Computed values

Compound, Symmetry, Case, Theory, Remark, Result, measured
Sr3PbO4, Amm2, -, r2SCAN, -, lattice constant a 5.140 Å; lattice constant b 7.407 Å; lattice constant c 7.315 Å; density 6.369 g/cm³; mean distance to the nearest neighbour 2.459 Å; shortest distance from Pb to its first shell of neighbours 2.274 Å, -
LuO₆Sr₂W, C2/m, -, r2SCAN, -, lattice constant a 9.938 Å; lattice constant b 5.764 Å; lattice constant c 5.809 Å; density 7.701 g/cm³; mean distance to the nearest neighbour 2.099 Å; β of the conventional cell 125.3 °, -
C₃Ta₅Ti, R3, -, r2SCAN, -, lattice constant a 5.366 Å; lattice constant c 14.81 Å; density 13.34 g/cm³; mean distance to the nearest neighbour 2.173 Å, -
AuIrMnPt, Pmmm, -, r2SCAN, -, lattice constant a 3.867 Å; lattice constant b 3.956 Å; lattice constant c 3.965 Å; density 17.50 g/cm³; mean distance to the nearest neighbour 2.766 Å, -
hexagonal FeInO₃, -, under 3 GPa, r2SCAN, not the ground state, lattice constant a 3.339 Å; lattice constant c 12.11 Å; density 6.210 g/cm³; mean distance to the nearest neighbour 2.006 Å, "FeInO3 (P63/mmc) at ambient pressure: a = 3.327, c = 12.175 Å (296 K, diffraction)"
AlGa₂NP₂, P3m1, +1% biaxial strain parallel to (0001), r2SCAN, -, lattice constant a 3.689 Å; lattice constant c 8.862 Å; density 3.854 g/cm³; mean distance to the nearest neighbour 2.143 Å; shortest distance from P to its first shell of neighbours 2.297 Å; longest distance from P to its first shell of neighbours 2.337 Å, -
BrClSr, P4/nmm, -, r2SCAN, -, lattice constant a 5.098 Å; lattice constant c 7.192 Å; density 3.607 g/cm³; mean distance to the nearest neighbour 3.101 Å; mean distance from Sr to its 8 nearest neighbours 3.120 Å, -
HfSe₃, P2₁/m, uniaxial [010] strain of +0.75%, r2SCAN+D3(BJ), -, lattice constant a 5.392 Å; lattice constant b 3.752 Å; lattice constant c 9.440 Å; density 7.288 g/cm³; mean distance to the nearest neighbour 2.533 Å; shortest distance from Hf to its first shell of neighbours 2.712 Å, "HfSe3 (P21/m): a = 5.379 Å (295 K, powder X-ray diffraction, on the paper's own axes)"
orthorhombic tridymite (O₂Si), C222₁, -, PBEsol, -, lattice constant a 4.993 Å; lattice constant b 8.837 Å; lattice constant c 8.329 Å; density 2.172 g/cm³; mean distance to the nearest neighbour 1.614 Å; shortest distance from O to its first shell of neighbours 1.609 Å, "a = 5.034, b = 8.755, c = 8.212 Å (diffraction, on the paper's own axes), density 2.26 g/cm³ (α-tridymite, natural mineral)"
Al₃CuP₂Se₂, P4̄m2, -, r2SCAN, -, lattice constant a 3.892 Å; lattice constant c 11.12 Å; density 3.591 g/cm³; mean distance to the nearest neighbour 2.384 Å; shortest distance from P to its first shell of neighbours 2.369 Å; longest distance from P to its first shell of neighbours 2.377 Å, -
TeZn, P6₄22, uniaxial [0001] strain of +0.75%, HSE06, -, lattice constant a 4.303 Å; lattice constant c 9.803 Å; density 6.116 g/cm³; mean distance to the nearest neighbour 2.702 Å; shortest distance from Zn to its first shell of neighbours 2.702 Å; longest distance from Zn to its first shell of neighbours 2.702 Å, "unstrained TeZn (zincblende, F-43m): density 5.636 g/cm³"
N₂TiZr, Pmmn, -, r2SCAN, -, lattice constant a 3.122 Å; lattice constant b 4.444 Å; lattice constant c 6.250 Å; density 6.400 g/cm³; mean distance to the nearest neighbour 2.166 Å, -
chalcostibite CuS₂Sb, -, under 4 GPa, r2SCAN, -, lattice constant a 5.960 Å; lattice constant b 3.726 Å; lattice constant c 14.15 Å; density 5.271 g/cm³; mean distance to the nearest neighbour 2.300 Å; shortest distance from Cu to its first shell of neighbours 2.241 Å, "CuS2Sb (orthorhombic chalcostibite, Pnma): a = 6.021, b = 3.802, c = 14.501 Å (powder XRD, on the paper's own axes); CuS2Sb (orthorhombic, Pnma) at ambient pressure: density 4.98 g/cm³"
GaO₄V, Cmcm, -, r2SCAN, -, lattice constant a 5.577 Å; lattice constant b 8.193 Å; lattice constant c 6.017 Å; density 4.462 g/cm³; mean distance to the nearest neighbour 1.747 Å, -
Cl₆K₂RbSc, R3̄, uniaxial [112̄0] strain of +0.5%, r2SCAN, -, lattice constant a 7.847 Å; lattice constant c 18.02 Å; density 2.175 g/cm³; mean distance to the nearest neighbour 2.701 Å; shortest distance from Cl to its first shell of neighbours 2.501 Å; longest distance from Cl to its first shell of neighbours 2.503 Å, -
Mo2SeTe3, Pm, +3% uniaxial strain along [100], r2SCAN+D3(BJ), -, lattice constant a 6.487 Å; lattice constant b 3.359 Å; lattice constant c 6.882 Å; density 7.241 g/cm³; mean distance to the nearest neighbour 2.641 Å; shortest distance from Se to its first shell of neighbours 2.494 Å, -
CRu₂YZn₂, P4/mmm, -, r2SCAN, -, lattice constant a 4.071 Å; lattice constant c 5.413 Å; density 8.028 g/cm³; mean distance to the nearest neighbour 2.256 Å, -
GaO, Imm2, +1% uniaxial strain along [010], r2SCAN, -, lattice constant a 3.083 Å; lattice constant b 8.232 Å; lattice constant c 4.851 Å; density 4.625 g/cm³; mean distance to the nearest neighbour 1.892 Å; shortest distance from O to its first shell of neighbours 1.892 Å, -
Nb, -, -, r2SCAN, -, lattice constant a 3.302 Å; density 8.570 g/cm³; mean distance to the nearest neighbour 2.860 Å; shortest distance from Nb to its first shell of neighbours 2.860 Å; longest distance from Nb to its first shell of neighbours 2.860 Å, "a = 3.3 Å (bcc, 293 K), density 8.57 g/cm³ (at STP)"
Be2STe, I-42d, +3.6% biaxial strain in the (001) plane, r2SCAN, -, lattice constant a 5.456 Å; lattice constant c 10.19 Å; density 3.892 g/cm³; mean distance to the nearest neighbour 2.247 Å; shortest distance from S to its first shell of neighbours 2.175 Å; longest distance from S to its first shell of neighbours 2.175 Å, -
CdMgSSe, R3m, +1.5% biaxial strain in the (0001) plane, r2SCAN, -, lattice constant a 4.238 Å; lattice constant c 40.39 Å; density 3.929 g/cm³; mean distance to the nearest neighbour 2.526 Å; shortest distance from Cd to its first shell of neighbours 2.572 Å; longest distance from Cd to its first shell of neighbours 2.655 Å, -
Al₂As₂GaP, I4̄m2, +2.4% biaxial strain parallel to (001), PBEsol, -, lattice constant a 4.061 Å; lattice constant c 16.36 Å; density 3.750 g/cm³; mean distance to the nearest neighbour 2.436 Å; shortest distance from As to its first shell of neighbours 2.462 Å; longest distance from As to its first shell of neighbours 2.467 Å, -
P, P2/m, -0.5% uniaxial strain along [010], r2SCAN+D3(BJ), -, lattice constant a 4.502 Å; lattice constant b 3.271 Å; lattice constant c 5.567 Å; density 2.586 g/cm³; mean distance to the nearest neighbour 2.203 Å; shortest distance from P to its first shell of neighbours 2.203 Å, "unstrained P (white (cubic), I-43m): density 1.82 g/cm³"
GeO₄Zn₂, Imma, -, HSE06, -, lattice constant a 5.869 Å; lattice constant b 11.84 Å; lattice constant c 8.528 Å; density 5.993 g/cm³; mean distance to the nearest neighbour 1.871 Å; mean distance from Ge to its 4 nearest neighbours 1.771 Å, "GeO4Zn2 (hexagonal, R-3): density 4.82 g/cm³"
KMg₄Sb₃, R3̄m, +3% biaxial strain parallel to (0001), HSE06, -, lattice constant a 4.869 Å; lattice constant c 37.27 Å; density 3.265 g/cm³; mean distance to the nearest neighbour 2.924 Å; shortest distance from Mg to its first shell of neighbours 2.733 Å; longest distance from Mg to its first shell of neighbours 3.033 Å, -
orthorhombic InO₄V, -, -, r2SCAN, -, lattice constant a 5.756 Å; lattice constant b 8.518 Å; lattice constant c 6.661 Å; density 4.673 g/cm³; mean distance to the nearest neighbour 1.781 Å; mean distance from V to its 4 nearest neighbours 1.721 Å, "a = 5.733, b = 8.501, c = 6.559 Å (powder XRD, on the paper's own axes); InO4V (phase not stated): density 4.61 g/cm³ (crystalline phase)"
InO, I4/mmm, -, r2SCAN, -, lattice constant a 3.923 Å; lattice constant c 9.514 Å; density 5.934 g/cm³; mean distance to the nearest neighbour 2.199 Å, -
AlAsInP, Pmm2, +1% biaxial strain parallel to (001), r2SCAN, -, lattice constant a 4.111 Å; lattice constant b 4.139 Å; lattice constant c 5.731 Å; density 4.218 g/cm³; mean distance to the nearest neighbour 2.463 Å; shortest distance from P to its first shell of neighbours 2.412 Å, -
CMgN₂, R3̄m, -, HSE06, -, lattice constant a 3.270 Å; lattice constant c 14.10 Å; density 2.454 g/cm³; mean distance to the nearest neighbour 1.466 Å; shortest distance from C to its first shell of neighbours 1.221 Å; longest distance from C to its first shell of neighbours 1.221 Å, "a = 3.273, c = 14.128 Å (powder X-ray diffraction)"
chalcopyrite GeP₂Zn, I4̄2d, -1.5% biaxial strain parallel to (001), r2SCAN, -, lattice constant a 5.365 Å; lattice constant c 10.87 Å; density 4.245 g/cm³; mean distance to the nearest neighbour 2.329 Å; shortest distance from Zn to its first shell of neighbours 2.343 Å; longest distance from Zn to its first shell of neighbours 2.343 Å, "unstrained GeP2Zn (I-42d): density 4.12 g/cm³ (single crystal); unstrained GeP2Zn (chalcopyrite, I-42d): a = 5.465, c = 10.771 Å"
Al₄As₃P, P4̄m2, -, r2SCAN, -, lattice constant a 3.978 Å; lattice constant c 11.24 Å; density 3.394 g/cm³; mean distance to the nearest neighbour 2.429 Å, -
hexagonal Na₃Sb, P6₃/mmc, -, PBEsol, -, lattice constant a 5.304 Å; lattice constant c 9.433 Å; density 2.756 g/cm³; mean distance to the nearest neighbour 3.100 Å, "a = 5.366, c = 9.515 Å (hexagonal), density 2.69 g/cm³ (X-ray density)"